{"formula": "ordered In₁.₅Ga₀.₅SSe₂", "sg": "Cm", "xc": "DFT-PBEsol", "static dielectric constant": 8.6}
{"formula": "BaCa₂S₃", "sg": "Immm", "xc": "HSEsol", "volume [Å³/atom]": 25.7}
{"formula": "double perovskite Sr2AlTaO6", "sg": "Fm-3m", "case": "at 5 GPa", "xc": "HSE06+BSE", "binding energy of the lowest direct exciton [eV]": 0.706, "refractive index at 589 nm with excitons": 2.121}
{"formula": "wurtzite CdTe", "case": "+3% biaxial strain parallel to (112̄0), zero out-of-plane strain", "xc": "GLLB-SC", "calculated smallest direct gap [eV]": 1.024, "lab value": "CdTe (P63mc): band gap 1.47 eV (film, UV-Vis absorption)"}
{"formula": "skutterudite IrSb₃", "case": "-2.4% (111) biaxial strain", "xc": "SOGGA", "volume [Å³/atom]": 24.0, "lab value": "unstrained IrSb3 (Im-3): volume 24.73 Å³/atom (diffraction)"}
{"formula": "ordered Cs₀.₇₅Rb₀.₂₅I", "sg": "Cmmm", "xc": "DFT (LDA)", "calculated smallest direct gap [eV]": 3.519}
{"formula": "BaSbO₃", "sg": "R3̄", "xc": "LAK", "remark": "doubtful: it includes the strain energy of another functional's geometry", "formation energy [eV/atom]": -2.29}
{"formula": "ordered Rb₀.₅K₀.₅Te₀.₅Se₀.₅", "sg": "P3m1", "xc": "AFQMC", "cohesive energy [eV/atom]": 2.711}
{"formula": "LaCoSi₂", "sg": "Cmcm", "xc": "hybrid DFT (HSE06)", "remark": "doubtful", "formation energy [eV/atom]": -0.72}
{"formula": "Pb₂SnSSe₂", "sg": "P3̄m1", "case": "+1% (101̄0) biaxial strain", "xc": "optB86b-vdW", "volume [Å³/atom]": 27.8}
{"formula": "β-Ga2O3", "sg": "C2/m", "case": "-2.4% uniaxial strain along [100], other dimensions held", "xc": "PBE0", "calculated band gap [eV]": 5.01, "lab value": "unstrained Ga2O3 (monoclinic, C2/m): band gap 4.9 eV"}
{"formula": "MnCuZn₆", "sg": "P4/mmm", "xc": "DFT (r2SCAN)", "lattice constant a [Å]": 3.961, "lattice constant c [Å]": 6.892, "density [g/cm³]": 7.845, "mean distance to the nearest neighbour [Å]": 2.609}